Task: estimate the the study of doping limits (r2SCAN+rVV10, against HSE06's band edges) result for Al(SH)S (space group Cmc21).
Answer: n-type doping limit below the conduction-band bottom 0.98 eV and p-type doping limit above the valence-band top 0.08 eV

Task: estimate the hybrid DFT (HSE06) result for Bi2O9S3 (space group P21/c).
Answer: formation energy -1.20 eV/atom

Task: estimate the hybrid DFT (HSE06) result for AlMgO4Sc (space group R3m).
Answer: computed band gap 6.15 eV

Task: estimate the DFT (r2SCAN) result for the ilmenite-type MnNiO3 (0001) surface.
Answer: ionization energy 5.39 eV

Q: What does DFT (r2SCAN) give for the (10-10) surface of PtIn (space group P63/mmc)?
A: The surface energy is 0.97 J/m2.

Task: estimate the r2SCAN+U result for BaMn3O6 (space group P21/c).
Answer: formation energy -2.25 eV/atom

Task: estimate the G0W0 with spin-orbit coupling result for chalcopyrite zinc tin diphosphide.
Answer: computed band gap 1.70 eV
Measurements on ZnSnP2 (I-42d) find a band gap of 1.45 eV (chalcopyrite).

Task: estimate the DFT (r2SCAN) result for Pr2RuIrSi2 (space group P-4m2).
Answer: formation energy -0.94 eV/atom

Task: estimate the DFT (r2SCAN) result for TmPO4 (space group I41/amd).
Answer: formation energy -3.35 eV/atom
When it is measured, the formation enthalpy is -1965 kJ/mol (powder, 298.15 K, oxide-melt solution calorimetry).

Task: estimate the r2SCANh result for As16Be8GeSn7 (space group I-4).
Answer: net magnetic moment 0.00 μB/atom

Task: estimate the DFT (r2SCAN) result for Ag8In3 (space group C2/m).
Answer: density 9.85 g/cm³, energy above competing phases 8 meV/atom, cohesive energy 2.78 eV/atom and states at Fermi level 0.27 per eV per atom

Task: estimate the r2SCAN+rVV10 result for Cr12P7 (space group P-6) (remark: the magnetic order is undecided).
Answer: largest atomic moment 2.87 μB, magnetisation 0.09 T and size of the spin polarisation at Fermi level 6 %